Crystal & Symmetry & System & Functional & Average volume per atom [Å³/atom] & expt. \\
\hline
Ca2Al2Se5 & P-3m1, trigonal & - & MACE-MPA-0+D3(BJ) (machine-learned potential) & 25.7 & - \\
InGa2P2As & I-4m2 & +1.2% biaxial strain in the (001) plane & BEEF-vdW & 24.2 & - \\
WTiSiC3 & P3m1, trigonal & - & DFT-PBEsol & 11.9 & - \\
Ti6CuPd & Pm-3, cubic & - & DFT-PBEsol & 15.3 & - \\
Zr4GeC2P & P-6m2, hexagonal & - & LAK & 16.6 & - \\
ordered Cs0.5Rb0.5H2N & Pm, monoclinic & -3% biaxial strain in the (001) plane & PET-MAD-S 1.6+D3(BJ) (machine-learned potential) & 15.3 & - \\
RbScS2 & P6_3/mmc, hexagonal & - & DFT-PBEsol & 23.4 & RbScS2 (R-3m): volume 23.98 Å³/atom (293 K, diffraction) \\
Cd4SnSe5 & I4/mmm, tetragonal & - & DFT (LDA) & 22.4 & - \\
Ta3Pd2 & I4/mmm, tetragonal & +2% biaxial strain in the (001) plane & DFT-HSE06 & 17.0 & - \\
Sc2ZnSnO6 & R3, rhombohedral & -2% uniaxial strain along [0001] & MACE-MPA-0 (machine-learned potential) & 11.9 & - \\
Ta3TiRh2 & P4mm, tetragonal & - & r2SCAN+SOC & 16.3 & - \\
ordered CrS1.5Se0.5 & P3m1, trigonal & at 4 GPa & LDA+U & 14.9 & - \\
ordered Ga0.4Al0.6N & Imm2, orthorhombic & at 5 GPa & PET-OMat-S (machine-learned potential) & 10.8 & - \\
ordered Sn0.875Ge0.125AsSe & P2, monoclinic & - & r2SCAN+D3(BJ) & 28.9 & - \\
LiO8 & C2, monoclinic & - & DFT-r2SCAN & 10.1 & - \\
Na5Ge2 & R-3m, rhombohedral & - & DFT-HSE06 & 23.8 & - \\
Sr2CdI6 & P-31m, trigonal & at 1.5 GPa & r2SCAN+D3(BJ) & 39.3 & - \\
RbScCdF6 & P312 & - & r2SCAN+SOC & 18.7 & - \\
RuIr2Cu & P4/mmm, tetragonal & - & DFT-PBEsol & 13.3 & - \\
GaAlNP & Cc, monoclinic & - & DFT (LDA) & 14.6 & - \\
Ti3CN2 & Cm & - & DFT-PBEsol & 9.8 & - \\
ordered Sn0.25Si0.25Ge0.5 & P-4m2, tetragonal & at 2 GPa & DFT-PBEsol & 23.9 & - \\
TiNiCuSi2 & I-4m2, tetragonal & - & BLYP & 14.0 & - \\
Au5Cu & P4/mmm & - & SOGGA & 15.8 & - \\